{"formula": "PbGe", "sg": "#216", "xc": "PW91", "DOS within ~0.2 eV of EF [states/eV per atom]": 0.198, "Fermi velocity averaged over the Fermi surface [10⁵ m/s]": 7.936, "relative energy E_rel (reference: I4̄m2 structure) [meV/atom]": -34.96}
{"formula": "FeCl₂", "sg": "#166", "case": "+1.5% biaxial strain in the (0001) plane, other dimensions held", "xc": "LDA (VWN)", "net magnetic moment μ [μB per atom]": 1.33, "experiment": "unstrained FeCl2 (R-3m): saturation moment per atom = 1.467 μB (single crystal, in a saturating field, 4.2 K, saturation magnetisation above the metamagnetic transition)"}
{"formula": "fcc Fe", "sg": "#225", "xc": "r²SCAN", "DOS within ~0.2 eV of EF [states/eV per atom]": 0.782, "Fermi velocity averaged over the Fermi surface [10⁵ m/s]": 4.281, "spin polarisation near the Fermi level [%]": -66.86, "maximum site-projected spin moment [Bohr magnetons]": 2.688, "experiment": "ordered moment = 0.7 μB (fcc, for Fe, metastable fcc phase)"}
{"formula": "BaWO3", "sg": "Pm-3m", "xc": "PBEsol", "remark": "without LO-TO splitting", "maximum zone-center phonon frequency (no LO-TO splitting) [cm⁻¹]": 601}
{"formula": "NaLiAs2Se4", "sg": "Cm", "case": "+2% uniaxial strain along [010]", "xc": "LDA", "electron effective mass m* [m0]": 0.14}
{"formula": "MnFePtNi₉", "sg": "#38", "xc": "PBEsol", "maximum first-shell bond length around nickel [Å]": 2.604}
{"formula": "1T-SnSe₂", "sg": "#164", "case": "+2% biaxial strain in the (0001) plane", "xc": "PET-OMat-S+D3(BJ) (machine-learned potential)", "remark": "without LO-TO splitting", "maximum zone-center phonon frequency (no LO-TO splitting) [cm⁻¹]": 229}
{"formula": "ScHf₂V", "sg": "#25", "xc": "PBE", "net magnetic moment μ [μB per atom]": 0.24}
{"formula": "AgAuO", "sg": "#67", "xc": "r²SCAN", "mean atomic volume [A^3/atom]": 17.7}
{"formula": "ordered Sn₀.₂Si₀.₈", "sg": "#12", "case": "on the lattice of GeSi4", "xc": "PBEsol", "average distance from each atom to its closest neighbor [Å]": 2.320, "avg. NN distance at the Sn site (4 neighbors) [Å]": 2.463}
{"formula": "NbMoSe2Te2", "case": "sheet, -3% biaxial strain in its plane", "xc": "WC", "calculated band gap Eg [eV]": 0.00}
{"formula": "Sr₂ScMnO₅F", "sg": "#47", "case": "on the lattice of Sr2GaMnO5F", "xc": "PBEsol", "average distance from each atom to its closest neighbor [Å]": 2.023, "avg. NN distance at the Sc site (6 neighbors) [Å]": 1.954}
{"formula": "ordered MoS₀.₅SeTe₀.₅", "sg": "#6", "case": "-3% uniaxial strain along [010]", "xc": "r2SCAN+D3(BJ)", "calculated minimum vertical band gap [eV]": 1.066}
{"formula": "Sb2O3", "sg": "P-3m1", "case": "at 3 GPa", "xc": "PET-MAD-S 1.6 (machine-learned potential)", "mean atomic volume [A^3/atom]": 13.8, "experiment": "Sb2O3 (Fd-3m) at ambient pressure: volume = 17.10 Å³/atom (diffraction)"}
{"formula": "LaLuTaNbO₈", "sg": "#3", "xc": "WC", "remark": "doubtful: it includes the strain energy of another functional's geometry", "ΔEf [eV per atom]": -3.23}
{"formula": "ordered Ge₀.₅Si₀.₅O₂", "sg": "#14", "case": "+2.4% biaxial strain in the (010) plane", "xc": "PBE", "mean atomic volume [A^3/atom]": 9.1}